Calculations on the point defect Va_{Ba}^0 in Y2BaO4 (space group Fd-3m, no. 227) (periodic cell with 28 atoms) with r²SCAN+D3(BJ) yield a theoretical largest energy gap near the Fermi level of 3.529 eV and a theoretical gap between the highest occupied and lowest unoccupied levels of 0.368 eV.

With LAK, we obtain for the point defect Bi_{Pb} in Pb2AgClBr4 (space group C2/m, no. 12) (site fraction 1/6) a theoretical largest energy gap near the Fermi level of 1.320 eV and a theoretical gap between the highest occupied and lowest unoccupied levels of 1.320 eV.

With r²SCAN+rVV10, we obtain for the point defect Bi_{Pb} (next to 1 S and 5 Se) in ordered PbSe0.5S0.5 (space group P4/nmm, no. 129) (site fraction 1/16) a theoretical largest energy gap near the Fermi level of 0.388 eV and a theoretical gap between the highest occupied and lowest unoccupied levels of 0.000 eV. Experiment gives undoped PbSe0.5S0.5 (alloy, Fm-3m) a band gap of 0.33 eV (300 K).

With hybrid DFT (HSE06), we obtain for the point defect P_{S} (next to 2 Cu and 1 V) in VCu2RbS4 (space group Ama2, no. 40) (site fraction 1/16) a theoretical largest energy gap near the Fermi level of 1.064 eV, a theoretical gap between the highest occupied and lowest unoccupied levels of 0.833 eV and a total spin moment per cell of 1 μB. Experiment gives undoped VCu2RbS4 (Ama2) a band gap of 1.45 eV (optical measurement).

With SG4, we obtain for the point defect As_{S} (site 2 of 2) in a sheet of Mo3S2Se4 (x_As = 25%) a theoretical largest energy gap near the Fermi level of 1.481 eV and a theoretical gap between the highest occupied and lowest unoccupied levels of 0.000 eV.

Calculations on P substituting for N (next to 4 Ga) in In3Ga2N5 (space group I-4m2) (1 in 25) with r²SCAN+rVV10 yield a theoretical largest energy gap near the Fermi level of 0.353 eV and a theoretical gap between the highest occupied and lowest unoccupied levels of 0.353 eV.

Calculations on the point defect Se_{Al} in zinc-blende AlP (site fraction 1/27) with r²SCAN+rVV10 (remark: doubtful) yield a theoretical largest energy gap near the Fermi level of 0.592 eV. Experiment gives undoped AlP (F-43m) a band gap of 2.42 eV (298 K).

With HSEsol, we obtain for Rb3IrO4 (space group I4/mmm) (remark: doubtful) a theoretical largest energy gap near the Fermi level of 1.484 eV.